Q: What does RS-DDH+SOC give for Li4Ge2S5O [Cm, monoclinic]?
A: The calculated energy gap is 2.20 eV.

Q: What does PET-OMat-S (machine-learned potential) give for Sc3Au2In [P4/mmm, tetragonal]?
A: The lowest optical phonon frequency at Γ (imaginary shown as negative) is 47.39 1/cm.

Q: What does r²SCAN+D3(BJ) give for Mo3VS2Se6 [Pm, monoclinic] (+2.4% equibiaxial strain in (001))?
A: The mean atomic volume is 20.3 A^3/atom.

Task: estimate the PET-OMat-S (machine-learned potential) result for Cr6In6P2N [C2/m, monoclinic] (remark: without LO-TO splitting).
Answer: highest phonon wavenumber at q = 0 (without LO–TO splitting) 513 1/cm

Q: What does r²SCAN+D3(BJ) give for PCl5 [P21/c]?
A: The formation energy is -0.76 eV per atom.
As measured, PCl5 (P4/n) has a formation enthalpy of -0.7661 eV/atom (298 K).

Q: What does PBEsol give for LaY3Co2In2 [Cm] (+2% biaxial strain in the (001) plane)?
A: The mean atomic volume is 24.1 A^3/atom.

Task: estimate the r2SCAN result for Sr2CuWO6 [C2/m].
Answer: smallest first-neighbour distance of strontium 2.486 Å and maximum distance from Sr to its first-shell neighbors 2.758 Å

Q: What does PBEsol give for K3RhO4 [I4/mmm, tetragonal]?
A: The magnetization M is 0.25 μ_B/atom.

Q: What does PET-OMat-S (machine-learned potential) give for CoCu3Ni4 [P4/mmm, tetragonal]?
A: The formation energy is 0.02 eV per atom.

Task: estimate the r2SCAN result for La2NiZnO6 [C2/m].
Answer: m_e* 1.01 m_0

Task: estimate the SevenNet-0 (machine-learned potential) result for GaScO3 [Cmcm] (remark: without LO-TO splitting).
Answer: highest phonon wavenumber at q = 0 (without LO–TO splitting) 629 1/cm

Q: What does PBEsol give for neptunium phosphide [P63/mmc, hexagonal]?
A: The ρ_calc is 10.48 g/cm³, the average nearest-neighbour interatomic distance is 2.774 Å, the a is 4.032 Å, the lattice constant c is 6.035 Å and the shortest Np nearest-neighbor distance is 2.774 Å.

Q: What does HSE06 give for Sr2Zr3O8 [C2/m, monoclinic]?
A: The formation energy is -3.47 eV per atom.

Q: What does PBEsol give for V7Ni [I4/mmm]?
A: The electronic density of states near the Fermi level (within about 0.2 eV) is 0.966 states/eV per atom.

Task: estimate the r2SCAN result for V2MoO8 [C2/m, monoclinic] (at a pressure of 6 GPa).
Answer: a 19.00 Å, b 3.679 Å, lattice constant c 3.801 Å, ρ_calc 4.073 g/cm³, average nearest-neighbour interatomic distance 1.750 Å and smallest first-neighbour distance of molybdenum 1.840 Å

Q: What does SevenNet-0 (machine-learned potential) give for Ga4NbSe8 [C2/m, monoclinic]?
A: The mean atomic volume is 25.4 A^3/atom.

Q: What does AM05 give for TiCo6Al5 [Cmmm, orthorhombic]?
A: The electronic density of states near the Fermi level (within about 0.4 eV) is 0.609 states/eV per atom.

Task: estimate the vdW-DF3-opt1 result for MgMo5Te8 [F-43m, cubic].
Answer: K_0 87 GPa

Q: What does AM05 give for CrRh6Au [P4/mmm, tetragonal]?
A: The magnetization M is 0.03 μ_B/atom.

Task: estimate the BEEF-vdW result for CO2 [Pbcn].
Answer: m_e* 0.73 m_0

Task: estimate the TASK result for Cs2TaOBr5 [I4mm, tetragonal] (remark: doubtful).
Answer: m_e* 1.90 m_0

Task: estimate the HSEsol result for C2H6Cl2STe [P21, monoclinic].
Answer: calculated smallest valence-to-conduction band gap at the same k-point 3.344 eV

Task: estimate the MVS result for BaZnSi [P63/mmc, hexagonal] ((10-10)-plane biaxial strain: +2.4%, cell clamped out of plane).
Answer: electronic density of states near the Fermi level (within about 0.2 eV) 0.204 states/eV per atom

Q: What does MS2 give for Ba3SnO5 [P-43m, cubic] (same cell size and shape as Ba3GeO5) (remark: doubtful)?
A: The hole effective mass (harmonic mean over directions) is 1.017 m_0.

Task: estimate the SevenNet-l3i5+D3(BJ) (machine-learned potential) result for InSnTe [R-3m, rhombohedral] (remark: without LO-TO splitting).
Answer: highest phonon wavenumber at q = 0 (without LO–TO splitting) 194 1/cm

Q: What does r2SCAN give for Pb3SnSe2Te2 [P4/mmm] (+1.5% uniaxial strain along [110])?
A: The elastic strain energy is 2.522 meV atom⁻¹ and the axial stress under uniaxial loading (tensile positive) is 1.679 GPa.

Q: What does HSE06 give for Li8ZrSnO8 [Amm2, orthorhombic]?
A: The calculated smallest valence-to-conduction band gap at the same k-point is 5.083 eV.

Q: What does HISS give for FePdNi [P-6m2]?
A: The calculated energy gap is 0.00 eV.

Q: What does r2SCAN give for Cu3Ti-type Cu3Sn (under uniaxial strain of -2.4% in the [010] direction)?
A: The mean atomic volume is 14.0 A^3/atom.
As measured, unstrained Cu3Sn (Pmmn) has a volume of 14.05 Å³/atom (diffraction).

Q: What does PBEsol give for D03 triiron aluminide (+2% equibiaxial strain in (111))?
A: The a is 5.722 Å, the ρ_calc is 6.898 g/cm³, the average nearest-neighbour interatomic distance is 2.429 Å, the smallest first-neighbour distance of aluminum is 2.437 Å, the maximum distance from Al to its first-shell neighbors is 2.491 Å and the ε_⊥ (normal to the (111) plane) is -0.812 %.
Experiment gives unstrained Fe3Al (DO3, Fm-3m) a = 5.78 Å (quoted for 25-35 at.% Al). Experiment gives unstrained Fe3Al (Fm-3m) a density of 6.72 g/cm³.

Q: What does SevenNet-l3i5 (machine-learned potential) give for CuAu-type In0.5Ga0.5As?
A: The isotropic shear modulus μ (Hill approximation) is 25.76 GPa, the VRH Young's modulus is 66.49 GPa, the elastic constant C11 is 88.84 GPa, the elastic constant C12 is 28.91 GPa, the elastic constant C13 is 39.92 GPa and the elastic constant C33 is 81.14 GPa.

Q: What does r2SCAN give for PbHfS3 [R3c] (-2.4% biaxial strain in the (0001) plane)?
A: The m_e* is 0.40 m_0.